DFT results

triclinic Ga2BaGeTe6 (space group #1) by HSEsol → net magnetic moment μ 0.00 μB/atom
monoclinic TlI7 (space group #10) by r2SCAN+rVV10 → net magnetic moment μ 0.00 μB/atom
tetragonal barium tritelluride (space group #113) by r2SCAN+rVV10 → net magnetic moment μ 0.00 μB/atom
tetragonal AlNaS2 (space group #92) by r2SCAN → net magnetic moment μ 0.00 μB/atom
tetragonal Ga5Cu2Hf (space group #139) by r2SCAN → net magnetic moment μ 0.00 μB/atom
orthorhombic calcium pentafluoroaluminate (space group #20) by PBE → net magnetic moment μ 0.00 μB/atom
orthorhombic AuPtLa (space group #44) by r2SCAN+rVV10 → net magnetic moment μ 0.00 μB/atom
orthorhombic AlLi2NaF6 (space group #33) by PBE0 → net magnetic moment μ 0.00 μB/atom
CaNiSn (space group P4/nmm) by PBEsol → net magnetic moment μ 0.00 μB/atom
cubic Pd3LaO4 (space group #223) by PBE → net magnetic moment μ 0.00 μB/atom
Tl3BiCl6 (space group P42/m) by r2SCAN+rVV10 → net magnetic moment μ 0.00 μB/atom
monoclinic cesium chromium tribromide (space group #15) by r2SCAN+rVV10 → net magnetic moment μ 0.00 μB/atom
tetragonal PtCo (space group #141) by PBE → net magnetic moment μ 1.12 μB/atom; vs experiment: PtCo (P4/mmm): net moment = 1.2 μB/atom
monoclinic BaLiBr3 (space group #4) by BEEF-vdW → net magnetic moment μ 0.00 μB/atom
orthorhombic PdK4TeSe4 (space group #47) by r2SCAN+rVV10 → net magnetic moment μ 0.00 μB/atom
Li8AlSn (space group R-3m) by r2SCAN → net magnetic moment μ 0.00 μB/atom
trigonal He2MoS2 (space group #156) by r2SCAN+rVV10 → net magnetic moment μ 0.00 μB/atom
tetragonal SnMgNa2Ge4 (space group #122) by r2SCAN → net magnetic moment μ 0.00 μB/atom
hexagonal ZnCdCs2As2 (space group #187) by HSEsol → net magnetic moment μ 0.00 μB/atom
tetragonal Cr3K4F12 (space group #123) by r2SCAN+U → net magnetic moment μ 0.21 μB/atom
PbHgTe2 (space group Pnma) by r2SCAN+rVV10 → net magnetic moment μ 0.00 μB/atom
tetragonal lithium iron(III) oxide (space group #127) by r2SCAN+U → net magnetic moment μ 0.00 μB/atom
Y2AgAu4In (space group R-3m) by r2SCAN → net magnetic moment μ 0.00 μB/atom
rhombohedral Be17Mn2 (space group #166) by r2SCAN → net magnetic moment μ 0.28 μB/atom
tetragonal Ba2K2OTe2 (space group #139) by r2SCAN → net magnetic moment μ 0.00 μB/atom
BaAg3Ge2 (space group P6/mmm) by r2SCAN → net magnetic moment μ 0.00 μB/atom
tetragonal AgZr2 (space group #139) by r2SCAN → net magnetic moment μ 0.00 μB/atom
hexagonal V2TiC3 (space group #194) by r2SCAN → net magnetic moment μ 0.00 μB/atom
cubic CaBa2PoO6 (space group #225) by r2SCANh → net magnetic moment μ 0.00 μB/atom
BaBi2O2F4 (space group I4/mmm) by HSEsol → net magnetic moment μ 0.00 μB/atom
trigonal Hf2LuCsO6 (space group #164) by HSEsol → net magnetic moment μ 0.00 μB/atom
orthorhombic Na2B2S5 (space group #63) by PBE → net magnetic moment μ 0.00 μB/atom